[PBEsol] MgAl2ZrO6 in P4/mmm: density = 4.639 g/cm³, mean distance to the nearest neighbour = 1.952 Å, lattice constant a = 3.601 Å, lattice constant c = 7.328 Å, mean distance from the Mg site to its 12 nearest neighbours = 2.656 Å
[r2SCAN] Ga2AlSbAs2 in No. 44: mean electron mass = 0.07 electron masses
[PBE] Sr3SnTi2O9 in No. 123: energy of formation = -2.80 eV per atom
[PBE] In4AlGaSb6 in No. 156, -1.6% (0001) biaxial strain: lattice constant a = 4.531 Å, lattice constant c = 45.36 Å, density = 5.299 g/cm³, mean distance to the nearest neighbour = 2.765 Å, shortest distance from Ga to its first shell of neighbours = 2.697 Å, longest distance from Ga to its first shell of neighbours = 2.741 Å
[PBEsol] BaSnZr2O6 in Amm2: energy of formation = -2.94 eV per atom
[rev-vdW-DF2] ordered SnSi1.5Ge0.5C2 in No. 156, -0.75% (0001) biaxial strain: density of states within about 0.2 eV of the Fermi level = 0.154 states/eV per atom, energy relative to the unstrained cell = 1.907 meV/atom, mean in-plane stress, positive in tension = -2.717 GPa
[PBE] Ga3AlP3As in Cm, +3% biaxial strain in the (001) plane: volume = 22.4 Å³ per atom
[PET-MAD-S 1.6+D3(BJ) (machine-learned potential)] zinc monoselenide (ZnSe) in No. 180: volume = 20.2 Å³ per atom [expt.: ZnSe (F-43m): volume = 22.76 Å³/atom (diffraction)]
[r2SCAN] Sr2CrHfO6 in No. 225: calculated band gap = 0.00 eV
[PBEsol] CdZnSnO4 in No. 51, +3% uniaxial deformation along [001]: longest distance from Sn to its first shell of neighbours = 2.142 Å, mean transverse strain = -1.025 %
[PET-OMat-S (machine-learned potential)] ordered Sn0.0625Ge0.0625Si0.875 in No. 111, (001)-plane biaxial strain: +1.6%, cell clamped out of plane: energy relative to the unstrained cell = 6.171 meV/atom, mean in-plane stress, positive in tension = 2.802 GPa
[PBE] ordered Si0.5Sn0.5 in No. 225: density of states within about 0.2 eV of the Fermi level = 0.546 states/eV per atom, mean Fermi velocity = 12.95 10⁵ m/s, energy relative to the Cm structure = 193.7 meV/atom
[PBE+U] BaCu3Cr4O12 in No. 148: lattice constant a = 10.59 Å, lattice constant c = 6.458 Å
[r2SCAN] cubic caesium hexafluoroaluminate, +1% uniaxial deformation along [110]: energy relative to the unstrained cell = 0.164 meV/atom, uniaxial stress, positive in tension = 0.208 GPa
[rev-vdW-DF2] ZnGeO2 in Pnma: volume = 16.0 Å³ per atom
[PBEsol] MnFe2 in No. 12, (010)-plane biaxial strain: -2.4%, cell clamped out of plane: mean distance to the nearest neighbour = 2.381 Å, shortest distance from Mn to its first shell of neighbours = 2.385 Å, longest distance from Mn to its first shell of neighbours = 2.428 Å
[PBE] thallium tetrafluoroaluminate (TlAlF4) in No. 140: mean electron mass = 0.54 electron masses
[PBEsol] B2 FeCo: density of states within about 0.2 eV of the Fermi level = 0.707 states/eV per atom, mean Fermi velocity = 3.478 10⁵ m/s, spin polarisation near the Fermi level = -58.26 %, largest spin moment on one atom = 2.807 μB [expt.: ordered moment = 2.8 μB (for Fe, ordered alloy, approximate, neutron diffraction and magnetization)]
[HSE06] ordered PbZr0.5Ti0.5O3 in No. 25: calculated smallest direct gap = 3.698 eV
[SCAN] La2ScTaO7 in No. 65, constrained to the La2LuTaO7 lattice (remark: doubtful): hole mass (harmonic mean over directions) = 1.387 m_e
[MACE-MPA-0 (machine-learned potential)] ordered W0.5Mo0.5O3 in No. 90: volume = 14.4 Å³ per atom
[r2SCAN] CoPtCu2 in No. 65 (remark: doubtful: it includes the strain energy of another functional's geometry): energy of formation = 0.02 eV per atom
[rev-vdW-DF2] ordered Sn0.5Ge0.5 in No. 186: volume = 30.2 Å³ per atom
[LDA+SOC] Sr3Hg in No. 225, constrained to the Sr3In lattice: density of states within about 0.2 eV of the Fermi level = 0.966 states/eV per atom, mean Fermi velocity = 2.725 10⁵ m/s